ordered In<sub>0.25</sub>Ga<sub>0.25</sub>Al<sub>0.5</sub>N (space group No. 8); MACE-MPA-0 (machine-learned potential); volume: 12.1 Å³ per atom
InNi<sub>9</sub>Sb<sub>2</sub> (space group No. 164); WC; volume: 12.5 Å³ per atom
Ag<sub>2</sub>Ba<sub>4</sub>CoCuN<sub>2</sub> (space group No. 139); r2SCAN+rVV10; volume: 23.8 Å³ per atom
B<sub>8</sub>CaNb<sub>2</sub>Zr (space group No. 71); r2SCAN+SOC; volume: 10.0 Å³ per atom
CaO<sub>6</sub>TaV (space group No. 8); HSE06; volume: 13.0 Å³ per atom
As<sub>2</sub>B<sub>4</sub>PSb (space group No. 160); MACE-MPA-0 (machine-learned potential); volume: 14.5 Å³ per atom
Pt<sub>3</sub>V<sub>5</sub> (space group No. 115); r2SCAN-L; volume: 14.2 Å³ per atom
hcp titanium; GFN1-xTB (tight binding); volume: 18.3 Å³ per atom [measured: volume = 17.64 Å³/atom (diffraction)]
C15 TaV<sub>2</sub> (space group No. 227), +0.8% (111) biaxial strain; SCAN+rVV10; volume: 14.7 Å³ per atom [measured: unstrained TaV2 (Fd-3m): volume = 15.29 Å³/atom (diffraction)]
BeCdTe<sub>4</sub>Zn<sub>2</sub> (space group No. 111); PBEsol; volume: 27.8 Å³ per atom
La3Tl3Se2STe3 (space group Cm); r2SCAN; volume: 34.8 Å³ per atom
HgO (space group R3m); CAM-B3LYP; volume: 17.6 Å³ per atom [measured: HgO (Imm2): volume = 16.13 Å³/atom (diffraction)]
Nb2RuCu (space group P4/mmm); PBEsol; volume: 14.9 Å³ per atom
BeHgS<sub>2</sub>Se<sub>2</sub>Zn<sub>2</sub> (space group No. 3); r2SCAN; volume: 21.1 Å³ per atom
ordered Sr<sub>0.75</sub>Ca<sub>0.25</sub>Se (space group No. 65); SCAN+rVV10; volume: 29.4 Å³ per atom
MgCdZn2Se3S (space group Cm); r2SCAN; volume: 24.2 Å³ per atom
MgLa2 (space group P4/mmm); PBEsol; volume: 31.3 Å³ per atom
In<sub>6</sub>O<sub>12</sub>Sr<sub>4</sub>Te (space group No. 217); PBEsol; volume: 23.1 Å³ per atom
CuIrVW (space group No. 47); HSE06; volume: 13.5 Å³ per atom
Ag<sub>2</sub>SSiTe<sub>3</sub>Zn (space group No. 8); HSE06; volume: 27.7 Å³ per atom
Ta5Mo3 (space group P4/mmm); vdW-DF3-opt1; volume: 16.7 Å³ per atom
Br<sub>6</sub>K<sub>2</sub>Th (space group No. 162), -2% [11-20] uniaxial strain; rVV10; volume: 38.6 Å³ per atom
Pt<sub>4</sub>Ru (space group No. 166); MACE-MPA-0 (machine-learned potential); volume: 15.3 Å³ per atom
Cl<sub>2</sub>CsF<sub>2</sub>In (space group No. 123); PBEsol; volume: 25.0 Å³ per atom